1. TiMoFe$_2$As$_4$ [Pm], lattice parameters set to CrMoFe$_2$As$_4$ values: r2SCAN DOS within ~0.2 eV of E$_F$ 0.411 states/eV per atom, electron spin polarization in an energy window around E$_F$ -0.13 %, largest single-site spin moment (m$_{max}$) 2.735 Bohr magnetons
2. Ruddlesden–Popper Sr$_3$V$_2$O$_7$: BEEF-vdW DOS within ~0.4 eV of E$_F$ 0.411 states/eV per atom, electron spin polarization in an energy window around E$_F$ 47.81 %, largest single-site spin moment (m$_{max}$) 0.722 Bohr magnetons
3. Ti5In4Ga [P4/mmm], +3% uniaxial strain along [110]: r2SCAN DOS within ~0.2 eV of E$_F$ 0.736 states/eV per atom, E$_{strained}$ − E$_{unstrained}$ 5.927 meV atom⁻¹, uniaxial stress (+ tensile, − compressive) 3.662 GPa
4. KIn$_2$TiCl$_6$ [R3], uniaxial strain ε = -3% along [1-100]: HSE06 largest single-site spin moment (m$_{max}$) 0.887 Bohr magnetons
5. C$_{24}$H$_{16}$ [P2$_1$], under 8 GPa pressure: TASK computed lowest direct bandgap 0.494 eV [experiment: C24H16 (P21): optical gap 2.21 eV (film, UV-vis absorption onset)]
6. Rb$_2$CuNiCl$_6$ [P-3m1]: PET-OMat-S (machine-learned potential) volume 25.8 Å3/atom
7. Pd$_2$SnSb [Amm2]: r2SCAN (remark: doubtful) DOS within ~0.4 eV of E$_F$ 0.334 states/eV per atom
8. CaC$_2$-II [C2/c], lattice parameters set to EuC$_2$ values: HSE06 (remark: doubtful: the cell isn't fully relaxed) computed VBM–CBM gap 3.65 eV
9. Ga6TeSe2S3 [P3m1]: r²SCAN+D3(BJ) heat of formation -0.66 eV per atom
10. CsRbNiC$_2$ [P-6m2]: r2SCAN volume 25.6 Å3/atom
11. Mo2ReS4Se2 [Cm, No. 8], +1.5% equibiaxial strain in (001): mBEEF (remark: doubtful: the average over energy may be far from the value at the Fermi level itself, and can even change the other way) DOS within ~0.2 eV of E$_F$ 0.548 states/eV per atom
12. La3FeGaS7 [P63], spins alternating (0001) planes: r2SCAN magnetic moment 0.00 Bohr magnetons per atom
13. Zr5S8 [R-3m]: MACE-MPA-0 (machine-learned potential) elastic constant C$_{44}$ 39.36 GPa, ν$_{VRH}$ 0.257, polycrystalline longitudinal sound velocity 5.240 km/s, transverse acoustic velocity v$_T$ in polycrystalline form 2.996 km/s, θ$_D$ from elastic constants 357.5 K
14. γ-Ti$_3$O$_5$, uniaxial strain ε = -3.6% along [100]: r2SCAN volume 10.5 Å3/atom [experiment: unstrained Ti3O5 (C2/c): volume 10.68 Å³/atom (300 K, diffraction)]
15. TaRu5Al4 [P4/mmm]: TM DOS within ~0.2 eV of E$_F$ 0.596 states/eV per atom
16. Sc$_5$Bi$_4$Se [I4/m]: PBEsol volume 24.9 Å3/atom
17. Mg5ZnS4TeSe [Pm]: MN12-SX computed VBM–CBM gap 2.34 eV
18. Sc$_3$Hf$_3$MnTeSe [P-6], ferromagnetically ordered: HSE06 computed VBM–CBM gap 0.00 eV
19. ScAgCu2F8 [I-4], +2.4% biaxial strain in the (001) plane: MACE-MPA-0 (machine-learned potential) E$_{strained}$ − E$_{unstrained}$ 5.637 meV atom⁻¹, half-trace of the in-plane stress tensor (compression negative) 2.927 GPa
20. ordered Si$_{0.5}$Sn$_{0.5}$ [P4$_1$22]: PET-OMAD-S (machine-learned potential) heat of formation 0.14 eV per atom
21. fluorite-type AuIn$_2$: HISS+SOC DOS within ~0.2 eV of E$_F$ 0.273 states/eV per atom, Fermi velocity averaged over the Fermi surface 13.45 10⁵ m/s
22. Al4B2As5Sb [P3m1], on the lattice of Ga4B2As5Sb: r2SCAN nearest-neighbor distance averaged over all atoms 2.296 Å, average of the 4 shortest interatomic distances from the Al site 2.446 Å
23. Nb$_5$CN$_4$ [R-3m], under 15 GPa pressure: HSE06 DOS within ~0.2 eV of E$_F$ 0.370 states/eV per atom
24. Cu$_2$ZnSnS$_4$ [Fmm2]: r2SCAN volume 19.8 Å3/atom [experiment: Cu2ZnSnS4 (I-4): volume 20.02 Å³/atom (293 K, diffraction)]
25. SiSeO [P3$_1$]: GLLB-SC reciprocal of the direction-averaged inverse hole effective mass 1.034 m₀
26. InN [P42/mnm], -1.5% biaxial strain in the (001) plane, other dimensions held: SCAN computed VBM–CBM gap 0.20 eV [experiment: unstrained InN (P63mc): band gap 0.7 eV (photoluminescence)]
27. Mn2Co21B6 [Fm-3m], -0.75% biaxial strain in the (001) plane: PET-OMat-S (machine-learned potential) E$_{strained}$ − E$_{unstrained}$ 1.409 meV atom⁻¹, half-trace of the in-plane stress tensor (compression negative) -3.180 GPa
28. Co$_2$SSe$_2$ [R-3m]: r²SCAN+rVV10 DOS within ~0.2 eV of E$_F$ 0.579 states/eV per atom
29. MnTeS$_2$ [R-3m], (0001) plane strained biaxially by -1%: r²SCAN-L DOS within ~0.2 eV of E$_F$ 0.692 states/eV per atom, Fermi velocity averaged over the Fermi surface 3.892 10⁵ m/s, electron spin polarization in an energy window around E$_F$ -40.44 %, largest single-site spin moment (m$_{max}$) 2.105 Bohr magnetons
30. Mg$_2$Sn$_3$O$_8$ [C2/m], lattice parameters set to Mg$_2$Ru$_3$O$_8$ values: r2SCAN computed VBM–CBM gap 3.80 eV
31. AgAlSTe [C2], ordered, space group C2: SevenNet-l3i5 (machine-learned potential) highest Γ-point phonon frequency of the simulation cell 391.9 1/cm, relative energy vs. I212121 ordering 1.652 meV atom⁻¹
32. TiAg$_8$ [I4/mmm]: PBEsol bulk modulus B 119 GPa